First-principles data

MgAl2O4 in I41/amd, Br substituting for O, 1 in 16 / PBEsol / theoretical largest eigenvalue gap in the neighborhood of the Fermi level 4.197 eV / theoretical E_LUMO − E_HOMO 0.000 eV
Cd₃Zn₃Se₅Te in Cm, neutral antisite Te on the Se sublattice (site 2 of 5), 36-atom host supercell / HSE06 / theoretical largest eigenvalue gap in the neighborhood of the Fermi level 1.682 eV / theoretical E_LUMO − E_HOMO 1.682 eV
kesterite copper zinc germanium sulfide, Pb atom occupying a Ge lattice site, substituted fraction x = 1/4 / HSE06 / theoretical largest eigenvalue gap in the neighborhood of the Fermi level 0.967 eV / theoretical E_LUMO − E_HOMO 0.967 eV [experiment: undoped Cu2ZnGeS4 (I-4): band gap = 2.07 eV (300 K, optical transmission)]
In2AlAs2Sb in Cm, Si substituting for As (next to 1 Al and 3 In), 1 in 12 / r2SCAN / theoretical largest eigenvalue gap in the neighborhood of the Fermi level 0.452 eV / theoretical E_LUMO − E_HOMO 0.000 eV
magnesium cadmium zinc selenide (MgCd₂Zn₃Se₆) in Cm, neutral O interstitial defect, 36-atom host supercell / r2SCAN / theoretical largest eigenvalue gap in the neighborhood of the Fermi level 1.649 eV / theoretical E_LUMO − E_HOMO 1.649 eV
yttrium gallium aluminum nitride (YGaAl₆N₈) in P4̄2m, neutral Cu interstitial defect, 32-atom host supercell / HSE06 / theoretical largest eigenvalue gap in the neighborhood of the Fermi level 3.663 eV / theoretical E_LUMO − E_HOMO 0.000 eV
cesium potassium yttrium iodide (CsK₂YI₆) in R3, neutral antisite Cs on the K sublattice (site 2 of 2), 30-atom host supercell / rMGGAC / theoretical largest eigenvalue gap in the neighborhood of the Fermi level 4.370 eV / theoretical E_LUMO − E_HOMO 4.370 eV
YInAl4N6 in Cm, Ge substituting for Al (site 1 of 2), 1 in 12 / HSE06 / theoretical largest eigenvalue gap in the neighborhood of the Fermi level 3.382 eV / theoretical E_LUMO − E_HOMO 0.000 eV
silicon disulfide in P2₁/c / LDA / theoretical largest eigenvalue gap in the neighborhood of the Fermi level 2.848 eV / theoretical E_LUMO − E_HOMO 2.848 eV
magnesium gold copper oxide (MgAuCuO₄) in Imma, Na atom occupying a Mg lattice site, substituted fraction x = 1/4 / HSE06 / theoretical largest eigenvalue gap in the neighborhood of the Fermi level 1.810 eV / theoretical E_LUMO − E_HOMO 0.000 eV
Al4PAsSb2 in Amm2, Cd substituting for Al (next to 2 As and 2 Sb), 1 in 24 / r2SCAN / theoretical largest eigenvalue gap in the neighborhood of the Fermi level 0.814 eV / theoretical E_LUMO − E_HOMO 0.000 eV
calcium carbonate-IIIb / r²SCAN+D3(BJ)-ATM / theoretical largest eigenvalue gap in the neighborhood of the Fermi level 5.747 eV / theoretical E_LUMO − E_HOMO 5.747 eV
lanthanum yttrium lutetium oxide (La₂YLuO₆) in R3, neutral antisite Lu on the La sublattice (site 2 of 2), 30-atom host supercell / HSE06 / theoretical largest eigenvalue gap in the neighborhood of the Fermi level 5.456 eV / theoretical E_LUMO − E_HOMO 5.456 eV
Pt3SnSeS7 in Cm, neutral F interstitial, 24-atom cell / rev-vdW-DF2 / theoretical largest eigenvalue gap in the neighborhood of the Fermi level 0.524 eV / theoretical E_LUMO − E_HOMO 0.000 eV
CsKSeF6 in P312 / LDA / theoretical largest eigenvalue gap in the neighborhood of the Fermi level 4.505 eV / theoretical E_LUMO − E_HOMO 4.505 eV
Hg₃S₂Se in Cc, In atom occupying a Hg lattice site (site 1 of 3), substituted fraction x = 1/18 / mBJ / theoretical largest eigenvalue gap in the neighborhood of the Fermi level 0.407 eV / theoretical E_LUMO − E_HOMO 0.000 eV